rev-vdW-DF2 run on WS2 in Pa-3 finished: transverse speed of sound in a polycrystal = 2.729 km/s, elastic Debye temperature = 353.6 K; vs experiment: WS2 (2M (monoclinic, 1T' layers), C2/m): Debye temperature 206.7 K (powder, calorimetric, heat capacity)
DFT (PBE) run on bcc Sb finished: transverse speed of sound in a polycrystal = 1.650 km/s, elastic Debye temperature = 181.9 K; vs experiment: Sb (rhombohedral, R-3m): Debye temperature 211 K; Sb (α-As type, R-3m): transverse speed of sound 1800 m/s
DFT-LDA run on W3Mo5N8 in Pmm2, Pmm2 ordered phase, 56% dissimilar pairs finished: transverse speed of sound in a polycrystal = 4.420 km/s, elastic Debye temperature = 685.5 K
GFN1-xTB (tight binding) run on HfSi5N8 in Pm finished: transverse speed of sound in a polycrystal = 3.584 km/s, elastic Debye temperature = 523.5 K
DFT (PBE) run on CuPt-ordered InGaAs2 finished: transverse speed of sound in a polycrystal = 2.419 km/s, elastic Debye temperature = 267.9 K
MACE-MPA-0 (machine-learned potential) run on SrPbTiSnO6 in P42/mmc finished: transverse speed of sound in a polycrystal = 3.510 km/s, elastic Debye temperature = 492.8 K
r2SCAN+rVV10 run on TaSe2 in Pa-3 finished: transverse speed of sound in a polycrystal = 2.181 km/s, elastic Debye temperature = 263.1 K; vs experiment: TaSe2 (1T, commensurate CDW (star-of-David), triclinic AC stacking, P-1): Debye temperature 206 K (single crystal, calorimetric, specific heat)
DFT (r2SCAN) run on Ga4As3Sb in Pmm2 finished: transverse speed of sound in a polycrystal = 2.860 km/s, elastic Debye temperature = 326.1 K
r2SCAN+rVV10 run on β-Y2Si2O7 finished: transverse speed of sound in a polycrystal = 3.901 km/s, elastic Debye temperature = 554.0 K
DFT (r2SCAN) run on TaNb in Cmmm, in the TaMo lattice finished: transverse speed of sound in a polycrystal = 1.998 km/s, elastic Debye temperature = 263.4 K; vs experiment: unstrained TaNb (alloy, Im-3m): Debye temperature 260 K (calorimetric, low-temperature specific heat)
DFT (r2SCAN) run on In2PAs in Pm finished: transverse speed of sound in a polycrystal = 2.475 km/s, elastic Debye temperature = 273.5 K
LAK run on YNbO4 in Cmmm finished: transverse speed of sound in a polycrystal = 4.002 km/s, elastic Debye temperature = 558.7 K
PBEsol+D3(BJ) run on CuCl in Fm-3m finished: transverse speed of sound in a polycrystal = 1.459 km/s, elastic Debye temperature = 199.5 K; vs experiment: CuCl (sphalerite, F-43m): Debye temperature 240 K (300 K); CuCl (zincblende, F-43m): transverse speed of sound 1.456 km/s (Hill average from single-crystal stiffnesses, ultrasonic pulse)
DFT (PBEsol) run on Sc2YInN4 in Pmm2 finished: transverse speed of sound in a polycrystal = 4.599 km/s, elastic Debye temperature = 656.3 K
DFT (PBEsol) run on rock-salt CdTe in Fm-3m finished: transverse speed of sound in a polycrystal = 1.731 km/s, elastic Debye temperature = 192.4 K; vs experiment: CdTe (cubic, F-43m): Debye temperature 160 K; CdTe (zincblende, F-43m): transverse speed of sound 1.7 km/s (300 K)
non-SCC DFTB (tight binding) run on wurtzite SiC finished: transverse speed of sound in a polycrystal = 7.699 km/s, elastic Debye temperature = 1146 K; vs experiment: SiC (3C, F-43m): Debye temperature 1200 K (quoted as acoustic-phonon Debye temperature, approximate); SiC (phase not stated): transverse speed of sound 7.2 km/s (ceramic, armour-grade tile, density 3.155 g/cm3, ultrasonic)
DFT (PBEsol) run on In3P2As in Imm2 finished: transverse speed of sound in a polycrystal = 2.447 km/s, elastic Debye temperature = 273.3 K
DFT (PBEsol) run on GaAl2Sb3 in I-4m2 finished: transverse speed of sound in a polycrystal = 2.522 km/s, elastic Debye temperature = 271.6 K
optB88-vdW run on BAl3P2As2 in P3m1 finished: transverse speed of sound in a polycrystal = 3.983 km/s, elastic Debye temperature = 485.5 K
DFT (PBE) run on LiPSe2 in P4/mmm finished: transverse speed of sound in a polycrystal = 2.832 km/s, elastic Debye temperature = 355.8 K
DFT (PBEsol) run on ScGaAl2N4 in Cm finished: transverse speed of sound in a polycrystal = 4.433 km/s, elastic Debye temperature = 651.8 K
DFT (PBE) run on Al2SbAs in P-4m2 finished: transverse speed of sound in a polycrystal = 2.932 km/s, elastic Debye temperature = 324.1 K
DFT (PBE) run on SnSi4C5 in P3m1 finished: transverse speed of sound in a polycrystal = 6.003 km/s, elastic Debye temperature = 869.3 K
DFT (PBE) run on In2AlP2As in P3m1 finished: transverse speed of sound in a polycrystal = 2.791 km/s, elastic Debye temperature = 313.8 K